Simulation summary

Mn2CuAl3 (space group Cmmm)
functional: r2SCAN
remark: the magnetic order is undecided
maximum local magnetic moment: 3.09 Bohr magnetons
saturation magnetic polarisation J_s: 0.00 T
Fermi-level spin polarization magnitude: 0.00 %
energy of the lowest non-ferromagnetic order relative to the ferromagnetic state: -2 meV per magnetic atom

Ca4Ru6O19 (space group I23)
functional: r2SCAN
maximum local magnetic moment: 0.82 Bohr magnetons
saturation magnetic polarisation J_s: 0.00 T
energy of the lowest non-ferromagnetic order relative to the ferromagnetic state: -105 meV per magnetic atom

Ba2YNi3O7 (space group Pmmm)
functional: r2SCAN
maximum local magnetic moment: 1.31 Bohr magnetons
saturation magnetic polarisation J_s: 0.02 T
Fermi-level spin polarization magnitude: 26 %

4H-barium manganese trioxide
functional: r2SCAN+U
maximum local magnetic moment: 2.56 Bohr magnetons
saturation magnetic polarisation J_s: 0.00 T
energy of the lowest non-ferromagnetic order relative to the ferromagnetic state: -56 meV per magnetic atom
measured: BaMnO3 (P63cm): ordered moment 1.31 μB (for Mn, at 1.7 K, by neutron diffraction, on a powder)

Y2CoSi2 (space group C2/m)
functional: r2SCAN
remark: the magnetic order is undecided
maximum local magnetic moment: 1.02 Bohr magnetons
saturation magnetic polarisation J_s: 0.04 T
Fermi-level spin polarization magnitude: 46 %

Gd3ScO6 (space group Cmc21)
functional: r2SCAN
remark: the magnetic order is undecided
maximum local magnetic moment: 6.87 Bohr magnetons
saturation magnetic polarisation J_s: 0.00 T
energy of the lowest non-ferromagnetic order relative to the ferromagnetic state: -4 meV per magnetic atom

Ba2AmHfO6 (space group P4/mmm)
functional: r2SCAN
maximum local magnetic moment: 4.48 Bohr magnetons
saturation magnetic polarisation J_s: 0.00 T

Co5Ir (space group C2/m)
functional: r2SCAN
maximum local magnetic moment: 2.05 Bohr magnetons
saturation magnetic polarisation J_s: 1.75 T
Fermi-level spin polarization magnitude: 62 %
energy of the lowest non-ferromagnetic order relative to the ferromagnetic state: 199 meV per magnetic atom

Gd6MnPo2 (space group P-62m)
functional: r2SCAN
maximum local magnetic moment: 7.58 Bohr magnetons
saturation magnetic polarisation J_s: 1.93 T
Fermi-level spin polarization magnitude: 25 %
energy of the lowest non-ferromagnetic order relative to the ferromagnetic state: -143 meV per magnetic atom

LiNiTiO4 (space group C2/c)
functional: r2SCAN+U
maximum local magnetic moment: 0.99 Bohr magnetons
saturation magnetic polarisation J_s: 0.00 T
energy of the lowest non-ferromagnetic order relative to the ferromagnetic state: -2 meV per magnetic atom

CoRu (space group Pmma)
functional: r2SCAN
maximum local magnetic moment: 1.68 Bohr magnetons
saturation magnetic polarisation J_s: 0.00 T
Fermi-level spin polarization magnitude: 0.00 %
energy of the lowest non-ferromagnetic order relative to the ferromagnetic state: -28 meV per magnetic atom

Ti6CrCo5 (space group Cmmm)
functional: r2SCAN
maximum local magnetic moment: 1.30 Bohr magnetons
saturation magnetic polarisation J_s: 0.22 T
Fermi-level spin polarization magnitude: 60 %
energy of the lowest non-ferromagnetic order relative to the ferromagnetic state: 43 meV per magnetic atom